First-principles data

DFT-HSE06 predicts that the (010) surface plane of orthorhombic NiBi3 (space group No. 62) (slab thickness = 8.2 Å) has a calculated electronic band gap of 0.00 eV. Experimentally, bulk NiBi3 (Pnma) has a band gap of 0 eV (a metal, no gap).
OFR2 gives triclinic Bi3Sb9Se10Cl2Te6 (space group No. 1) (dopant pair: middle) (remark: doubtful: it includes the strain energy of another functional's geometry) an E_int of the pair (< 0 for attraction) of -0.019 eV.
rev-vdW-DF2 predicts that a neutral Zr vacancy (site 2 of 2) in Zr2Ti3NbN6 (space group Pm) (24-atom cell, from the pure elements) (remark: doubtful: it includes the strain energy of another functional's geometry) has a ΔE_f of 3.48 eV.
HISS gives a phosphorus atom occupying a carbon lattice site in rhombohedral Sc8C3Se3O (space group No. 166) (on 1 of 6 sublattice sites) an electronic DOS in a window of about ±0.4 eV centered on the Fermi energy of 0.266 states/eV per atom.
DFT-r2SCAN gives the (110) surface plane of cubic Rb2NaRhF6 (space group No. 225) (slab thickness = 9.0 Å) an E_vac − E_CBM of 3.46 eV.
DFT-PBEsol gives a tellurium atom occupying an arsenic lattice site in monoclinic SbAs2Se6 (space group No. 15) (on 1 of 8 sublattice sites) an a of 13.91 Å, a unit-cell edge length b of 10.40 Å, a c of 6.903 Å, an avg. dopant–NN distance (6 neighbors) of 2.848 Å and a change in cell volume per atom of 1.742 %.
DFT-HSE06 predicts that a titanium atom occupying a nickel lattice site in trirutile nickel tantalate (on 1 of 4 sublattice sites) has a calculated energy gap between occupied and unoccupied states of 0.000 eV, a total magnetization of the cell of 6 μ_B and a maximum local spin moment of 1.750 μ_B.
DFT (LDA) gives the (001) surface plane of cubic tellurium (space group No. 221) (slab thickness = 9.7 Å) a calculated electronic band gap of 0.00 eV. In the lab, bulk Te (P3121) shows a band gap of 0.33 eV.
r2SCAN+D3(BJ) gives a neutral antimony interstitial in trigonal InSbCl6 (space group No. 149) (24-atom host supercell, chemical potentials taken from the elemental phases) a ΔE_f of 1.95 eV.
DFT-r2SCAN gives the (100) surface plane of monoclinic Nb6Mo (space group No. 12) (slab thickness = 5.1 Å) an electronic DOS in a window of about ±0.2 eV centered on the Fermi energy of 1.266 states/eV per atom.
HSEsol predicts that a neutral antimony-on-gallium antisite in tetragonal GaGe2Sb (space group No. 122) (supercell size: 32 atoms) has an electronic DOS in a window of about ±0.4 eV centered on the Fermi energy of 0.248 states/eV per atom.
r2SCAN+D3(BJ)-ATM gives the (010) surface plane of orthorhombic ordered Zr0.75Ti0.25O2 (space group No. 65) (slab thickness = 10.2 Å) an E_vac − E_CBM of 5.01 eV.